We ran DFT (PBE) on Ge2Au2Te5 [P-3m1] (lattice fixed to that of Ge2Ga2Te5) (remark: doubtful) and found that its electronic density of states near the Fermi level (within about 0.2 eV) is 0.491 states/eV per atom.
When CoAuSn8 [C222] is calculated with SevenNet-0 (machine-learned potential), the min. optical phonon freq. at Γ (imag. as negative) is 28.78 cm-1.
We ran HSE06@PBE on a 2D sheet of In2GaSe3 (ε = +1% along the shortest lattice translation, zero transverse strain) and found that its calculated Eg^dir is 2.445 eV.
We ran DFT-LDA on WPtS2Se2 [C2/m] and found that its electronic density of states near the Fermi level (within about 0.2 eV) is 0.482 states/eV per atom.
When BaMgC2O6 [R-3c] (pressurized to 4 GPa) is calculated with DFT (PBE), the volume per atom is 12.0 Å^3/atom. Experiment gives BaMgC2O6 (R32) at ambient pressure a volume of 12.21 Å³/atom (diffraction).
We ran DFT (PBEsol) on Pt2Ge [P63/mmc] (remark: doubtful: it relaxed to a cell whose proportions differ from the given one's by over 8%) and found that its electronic density of states near the Fermi level (within about 0.2 eV) is 0.704 states/eV per atom.
When Cd3SSeTe [Imm2] (lattice fixed to that of Hg3SSeTe) is calculated with r2SCAN meta-GGA, the calculated bandgap is 0.90 eV.
When SiGe [R3] is calculated with optB88-vdW (remark: doubtful), the Hill shear modulus is 53.44 GPa, the isotropic Young's modulus in the Voigt–Reuss–Hill (VRH) scheme is 125.5 GPa, the second-order elastic constant C11 is 144.4 GPa, the second-order elastic constant C12 is 31.19 GPa, the second-order elastic constant C13 is 27.63 GPa and the second-order elastic constant C33 is 118.9 GPa.
We ran RPBE on anti-K2NiF4-type Ba4Sb2O and found that its directional harmonic mean hole mass ⟨1/mh*⟩⁻¹ is 0.297 mₑ.
When BaCoOSe [Cmcm] is calculated with DFT-LDA, the electronic density of states near the Fermi level (within about 0.2 eV) is 0.720 states/eV per atom, the spin polarization near the Fermi level is -52.81 % and the largest local magnetic moment (spin contribution) is 2.195 μ_B.
We ran DFT-LDA on PtCd2Zn [P4/mmm] (+2% uniaxial strain along [001]) (remark: doubtful) and found that its energy relative to the unstrained structure is 0.687 meV atom⁻¹.
When PbNi2O3 [Cmmm] (at 4 GPa) is calculated with DFT (PBEsol), the electronic density of states near the Fermi level (within about 0.2 eV) is 0.672 states/eV per atom, the spin polarization near the Fermi level is -27.72 % and the largest local magnetic moment (spin contribution) is 0.211 μ_B.
We ran EAM (force field) on L10 NiFe [P4/mmm] (-0.5% biaxial strain in the (001) plane) and found that its min. optical phonon freq. at Γ (imag. as negative) is 197.8 cm-1.
When FeNiB2 [Amm2] (-1.5% biaxial strain in the (001) plane) is calculated with MACE-MPA-0 (machine-learned potential), the volume per atom is 7.7 Å^3/atom.
When Li2V2O3Te3 [R3] is calculated with DFT (PBEsol), the formation energy from the elements is -1.27 eV per atom.
We ran MACE-MPA-0 (machine-learned potential) on K2AgAsI6 [Fm-3m] (pressurized to 2 GPa) and found that its volume per atom is 37.2 Å^3/atom.
When TiSi2O6 [C222] is calculated with DFT (PBEsol), the formation energy from the elements is -2.83 eV per atom.
When TaNbS5 [Pmn21] is calculated with DFT (PBE), the crystal density is 3.193 g cm⁻³, the average nearest-neighbor distance is 2.266 Å, the cell parameter a is 4.598 Å, the lattice parameter b is 6.764 Å, the c-axis lattice parameter is 14.52 Å and the mean first-shell distance ⟨R⟩ for the S site is 2.517 Å.
When In4TeSe2S [P3m1] is calculated with DFT (PBE), the calculated bandgap is 0.21 eV.
When a 2D sheet of HfSnSe4 (ε = +2% along the shortest lattice translation, zero transverse strain) is calculated with DFT-LDA, the electronic density of states near the Fermi level (within about 0.2 eV) is 0.235 states/eV per atom.
We ran DFT (PBEsol) on a 2D sheet of Sn2ZnO3 and found that its electron affinity (EA) is 2.95 eV.
We ran EAM (force field) on Zr5CuPb3 [P63/mcm] (at 2 GPa) (remark: doubtful: it relaxed to a cell whose proportions differ from the given one's by over 8%) and found that its volume per atom is 25.6 Å^3/atom.
When CdSbSnBr [Pmmn] is calculated with RPBE (remark: doubtful: it includes the strain energy of another functional's geometry), the formation energy from the elements is -0.18 eV per atom.
When 14H-silicon carbide [P3m1] (biaxially strained by +1% in the (0001) plane) is calculated with DFT (PBE), the energy relative to the unstrained structure is 3.165 meV atom⁻¹ and the mean in-plane stress (negative in compression) is 5.538 GPa.
We ran DFT (PBEsol) on K4ZnAs2 [R-3m] and found that its crystal density is 2.473 g cm⁻³, its average nearest-neighbor distance is 2.896 Å, its cell parameter a is 5.688 Å, its c-axis lattice parameter is 26.72 Å and its average of the 2 shortest interatomic distances from the Zn site is 2.291 Å. Experimentally, K4ZnAs2 (R-3m) has a = 5.753, c = 26.866 Å (293 K, diffraction structure refinement).
When Si3As4 [P31c] (biaxially strained by -2.4% in the (0001) plane) is calculated with DFT (PBEsol), the volume per atom is 21.9 Å^3/atom.
We ran DFT (PBEsol) on In2YAl3N6 [Cm] and found that its volume per atom is 13.1 Å^3/atom.
When MoNbRu2 [I4/mmm] (+5.4% shear strain between [001] and [110]) is calculated with r2SCAN meta-GGA, the electronic density of states near the Fermi level (within about 0.2 eV) is 1.199 states/eV per atom, the average Fermi velocity is 4.312 10⁵ m/s, the energy relative to the unstrained structure is 13.89 meV atom⁻¹ and the τ_shear is 5.291 GPa.
We ran DFT (PBEsol) on In2GaNAs2 [P3m1] and found that its formation energy from the elements is -0.12 eV per atom.
When zinc-blende gallium arsenide [F-43m] (biaxially strained by -2.4% in the (001) plane) is calculated with DFT (PBE) (remark: without LO-TO splitting), the highest-frequency Γ mode without LO–TO splitting is 262 cm-1. Experimentally, unstrained GaAs (F-43m) has a highest zone-centre phonon of 269.1 cm⁻¹ (polycrystal, 295 K, micro-Raman).
We ran DFT (PBEsol) on wurtzite aluminum antimonide [P63mc] (biaxially strained by -3% in the (0001) plane) and found that its static εr is 12.7. Experiment gives unstrained AlSb (F-43m) a static permittivity of 11 (300 K).
We ran DFT (PBE) on YInN2 [P4/mmm] (biaxially strained by -1% in the (001) plane) and found that its volume per atom is 13.8 Å^3/atom.